Y2Si3N4O3 [P-421m], (100) surface, 11.5 Å film
functional: HSE06@PBE
E<sub>vac</sub> − E<sub>VBM</sub>: 5.36 eV

(0001) β-silicon nitride surface [No. 176], 4.4 Å thin film
functional: PBE+D3(BJ)
conduction band minimum below the vacuum level: 4.61 eV
measured: Si3N4 (amorphous): electron affinity 2.1 eV

rhombohedral ordered Ge<sub>0.5</sub>Si<sub>0.5</sub>C [No. 160]
functional: LDA
theoretical widest band gap in the vicinity of the Fermi level: 0.473 eV
theoretical energy gap between occupied and unoccupied states: 0.473 eV

monoclinic InAlSc<sub>6</sub>N<sub>8</sub> [No. 6]
functional: B3LYP
theoretical bandgap: 2.11 eV

orthorhombic tantalum disilicide (TaSi<sub>2</sub>) [No. 70]
functional: PBE
length of lattice vector a: 4.800 Å
lattice constant b: 8.532 Å
unit-cell parameter c: 8.662 Å

(11-20) rhombohedral Al<sub>4</sub>P<sub>2</sub>AsSb surface [No. 160], 6.0 Å thin film
functional: revPBE+D3(BJ)
remark: doubtful: it includes the strain energy of another functional's geometry
surface energy per unit area: 1.05 J m⁻²

L10 ZnNi
functional: LDA
near-Fermi-level density of states (DOS, window half-width ≈ 0.2 eV): 0.303 states/eV per atom
average electron speed at the Fermi level: 7.056 10⁵ m/s

MoP [P-6m2], (11-20) surface, 8.1 Å film
functional: PBEsol
remark: doubtful: it includes the strain energy of another functional's geometry
surface energy per unit area: 2.71 J m⁻²

(010) monoclinic GaInS<sub>3</sub> surface [No. 8], 5.8 Å thin film
functional: PBEsol
theoretical E<sub>g</sub> (direct): 1.940 eV
measured: bulk GaInS3 (P61): band gap 2.73 eV (imaging spectroscopic ellipsometry)

orthorhombic cesium triiodide (CsI<sub>3</sub>) [No. 62], Te on the I site (Te<sub>I</sub>) (4-fold site), doped with 4.17% tellurium
functional: PBE
remark: doubtful
theoretical widest band gap in the vicinity of the Fermi level: 1.121 eV
measured: undoped CsI3 (Pnma): band gap 1.79 eV (single crystal)

monoclinic ordered In<sub>0.75</sub>Ga<sub>0.25</sub>Te [No. 6], two-dimensional structure, thickness of 3 layers
functional: LDA
hole effective mass (harmonic mean over directions): 1.170 m_0

tetragonal PbSn<sub>3</sub>Se<sub>3</sub>S [No. 123]
functional: PBEsol
formation energy from the elements: -0.46 eV atom⁻¹

(11-20) rhombohedral ordered AlP<sub>0.5</sub>As<sub>0.5</sub> surface [No. 160], 17.8 Å thin film
functional: HSE06
E<sub>vac</sub> − E<sub>VBM</sub>: 5.93 eV

(100) orthorhombic VTiO<sub>4</sub> surface [No. 65], 9.8 Å thin film
functional: PBE
surface energy per unit area: 0.57 J m⁻²

(100) tetragonal Al<sub>3</sub>As<sub>2</sub>Bi surface [No. 119], 8.3 Å thin film
functional: LAK
remark: doubtful: it includes the strain energy of another functional's geometry
surface energy per unit area: 0.65 J m⁻²

monoclinic ordered Sn<sub>0.2</sub>Ge<sub>0.8</sub> [No. 12]
functional: PBE
near-Fermi-level density of states (DOS, window half-width ≈ 0.4 eV): 0.076 states/eV per atom